Simulation summary

We ran DFT-PBEsol on In4Al2N3As3 [Pmm2] (-3% biaxial strain in the (001) plane, other dimensions held) and found that its electronic DOS in a window of about ±0.4 eV centered on the Fermi energy is 0.184 states/eV per atom and its half-trace of the in-plane stress tensor (compression negative) is -6.991 GPa.

We ran DFT-PBE on V4GaS8 [F-43m] (+1.2% uniaxial strain along [001]) (remark: doubtful: the average over energy may be far from the value at the Fermi level itself, and can even change the other way) and found that its electronic DOS in a window of about ±0.4 eV centered on the Fermi energy is 0.406 states/eV per atom and its near-EF spin polarization is -27.86 %.

When Pt7Si4 (platinum silicide) [Imm2] (+1% (100) biaxial strain) is calculated with WC, the electronic DOS in a window of about ±0.4 eV centered on the Fermi energy is 0.323 states/eV per atom.

We ran rev-vdW-DF2 on Pt5S3Se7 [Cm] and found that its electronic DOS in a window of about ±0.4 eV centered on the Fermi energy is 0.204 states/eV per atom.

When RuRhCo2Al4 [Pmm2] (+0.5% uniaxial strain along [001]) is calculated with WC, the electronic DOS in a window of about ±0.4 eV centered on the Fermi energy is 0.400 states/eV per atom.

We ran GFN1-xTB (tight binding) on TaNbW2S8 [P1] (-3% biaxial strain in the (100) plane) (remark: doubtful: the average over energy may be far from the value at the Fermi level itself, and can even change the other way) and found that its electronic DOS in a window of about ±0.4 eV centered on the Fermi energy is 0.567 states/eV per atom.

When S2MoO9 [Cmmm] is calculated with DFT-PBE, the electronic DOS in a window of about ±0.4 eV centered on the Fermi energy is 0.299 states/eV per atom.

We ran DFT-r2SCAN on Nb3MoSe8 (niobium molybdenum selenide) [Pmm2] (+3% (010) biaxial strain) (remark: doubtful: the k-mesh, or the interpolation on it, may be too coarse) and found that its electronic DOS in a window of about ±0.4 eV centered on the Fermi energy is 0.601 states/eV per atom.

When MoFe2Al [I4/mmm] is calculated with DFT-r2SCAN, the electronic DOS in a window of about ±0.4 eV centered on the Fermi energy is 0.518 states/eV per atom and the highest spin magnetic moment among all atomic sites is 1.901 Bohr magnetons.

We ran BLYP on NiRu3Si8 [Pm-3m] (on the lattice of Co3NiSi8) and found that its electronic DOS in a window of about ±0.4 eV centered on the Fermi energy is 0.391 states/eV per atom.

We ran DFT-PBE on TiTa8AlC6 (titanium tantalum aluminum carbide) [P-6m2] and found that its electronic DOS in a window of about ±0.4 eV centered on the Fermi energy is 0.453 states/eV per atom, its near-EF spin polarization is 2.82 % and its highest spin magnetic moment among all atomic sites is 0.179 Bohr magnetons.

When intermetallic Ti3CuAl2 [P2/m] (+6.75% [001]/[010] shear strain) is calculated with DFT-PBEsol, the electronic DOS in a window of about ±0.4 eV centered on the Fermi energy is 0.961 states/eV per atom, the total energy per atom referenced to zero strain is 13.95 meV atom⁻¹ and the shear stress component is 4.349 GPa.

When Ru3Fe3S8 (ruthenium iron sulfide) [R-3m] is calculated with r2SCAN+rVV10, the electronic DOS in a window of about ±0.4 eV centered on the Fermi energy is 0.785 states/eV per atom, the near-EF spin polarization is 5.88 % and the highest spin magnetic moment among all atomic sites is 2.596 Bohr magnetons.

We ran DFT-PBEsol on intermetallic Sr3Au2 [R-3] and found that its electronic DOS in a window of about ±0.4 eV centered on the Fermi energy is 0.633 states/eV per atom.

We ran PBE+D3(BJ) on TaMoSn2S8 (tantalum molybdenum tin sulfide) [Pmm2] and found that its electronic DOS in a window of about ±0.4 eV centered on the Fermi energy is 0.394 states/eV per atom.

We ran DFT-PBE on TiCo6Ge6 (titanium cobalt germanide) [P6/mmm] (-1% (11-20) biaxial strain) and found that its electronic DOS in a window of about ±0.4 eV centered on the Fermi energy is 0.825 states/eV per atom, its total energy per atom referenced to zero strain is 2.781 meV atom⁻¹ and its half-trace of the in-plane stress tensor (compression negative) is -3.784 GPa.

We ran rev-vdW-DF2 on Mo3W2NbS6Se6 [P-62m] (uniaxial strain ∥ [0001]: +3%, transverse dimensions constant) (remark: doubtful) and found that its electronic DOS in a window of about ±0.4 eV centered on the Fermi energy is 0.206 states/eV per atom.

When NaC12 (sodium carbide) [P6/mmm] is calculated with rev-vdW-DF2, the electronic DOS in a window of about ±0.4 eV centered on the Fermi energy is 0.135 states/eV per atom.

We ran DFT-PBEsol on TiIr3O8 (titanium iridium oxide) [Cmmm] (-2% strain applied along the [001] axis) (remark: doubtful: the average over energy may be far from the value at the Fermi level itself, and can even change the other way) and found that its electronic DOS in a window of about ±0.4 eV centered on the Fermi energy is 0.405 states/eV per atom.

We ran DFT-r2SCAN on Ge2Si4C [Cm] (-1% (010) biaxial strain) and found that its electronic DOS in a window of about ±0.4 eV centered on the Fermi energy is 0.052 states/eV per atom.

We ran DFT-PBEsol on InAlSc3YP6 [Pmm2] and found that its electronic DOS in a window of about ±0.4 eV centered on the Fermi energy is 0.183 states/eV per atom.

When IrRu3O8 [Cmmm] is calculated with WC, the electronic DOS in a window of about ±0.4 eV centered on the Fermi energy is 0.585 states/eV per atom.

When SrMnTiSe4 (strontium manganese titanium selenide) [Imma] (-3% (001) biaxial strain) is calculated with DFT-PBEsol, the electronic DOS in a window of about ±0.4 eV centered on the Fermi energy is 0.260 states/eV per atom, the near-EF spin polarization is 40.75 %, the highest spin magnetic moment among all atomic sites is 4.057 Bohr magnetons, the total energy per atom referenced to zero strain is 10.94 meV atom⁻¹ and the half-trace of the in-plane stress tensor (compression negative) is -2.364 GPa.

We ran DFT-PBEsol on GaInSeTe [Cm] (-0.5% (100) biaxial strain) and found that its electronic DOS in a window of about ±0.4 eV centered on the Fermi energy is 0.406 states/eV per atom, its total energy per atom referenced to zero strain is 0.489 meV atom⁻¹ and its half-trace of the in-plane stress tensor (compression negative) is -0.561 GPa.

When YRu3AlSi (yttrium ruthenium aluminum silicide) [P63/mmc] is calculated with DFT-PBE, the electronic DOS in a window of about ±0.4 eV centered on the Fermi energy is 0.978 states/eV per atom.

We ran DFT-PBEsol on La2ScIn9 [P-3m1] (+3% biaxial strain in the (0001) plane, other dimensions held) and found that its electronic DOS in a window of about ±0.4 eV centered on the Fermi energy is 0.521 states/eV per atom and its half-trace of the in-plane stress tensor (compression negative) is 3.564 GPa.

We ran DFT-PBEsol on RhPt3O8 [P2/m] (remark: doubtful) and found that its electronic DOS in a window of about ±0.4 eV centered on the Fermi energy is 0.364 states/eV per atom and its near-EF spin polarization is -13.18 %.

We ran DFT-r2SCAN on TaNbMo2C2 (tantalum niobium molybdenum carbide) [P3m1] (P3m1-ordered, unlike-pair fraction 30%) and found that its electronic DOS in a window of about ±0.4 eV centered on the Fermi energy is 0.359 states/eV per atom.

We ran vdW-DF-cx on CuFeCr4S8 [F-43m] (remark: not the ground state) and found that its electronic DOS in a window of about ±0.4 eV centered on the Fermi energy is 0.542 states/eV per atom, its near-EF spin polarization is 7.11 % and its highest spin magnetic moment among all atomic sites is 3.171 Bohr magnetons. As measured, it has an ordered moment of 3.06 μB (powder, for Fe, neutron diffraction).

We ran DFT (LDA) on Nb2WMoS8 (niobium tungsten molybdenum sulfide) [Cm] ((100) plane strained biaxially by -3.6%, remaining dimensions unchanged) (remark: doubtful) and found that its electronic DOS in a window of about ±0.4 eV centered on the Fermi energy is 0.443 states/eV per atom.

When Mn2PBr [Cm] (+2% uniaxial strain along [100], other dimensions held) is calculated with DFT-r2SCAN, the electronic DOS in a window of about ±0.4 eV centered on the Fermi energy is 0.197 states/eV per atom and the highest spin magnetic moment among all atomic sites is 4.002 Bohr magnetons.

We ran DFT-PBE on MoHf2C3 (molybdenum hafnium carbide) [P63mc] (uniaxial strain ∥ [11-20]: +4.5%, transverse dimensions constant) and found that its electronic DOS in a window of about ±0.4 eV centered on the Fermi energy is 0.663 states/eV per atom.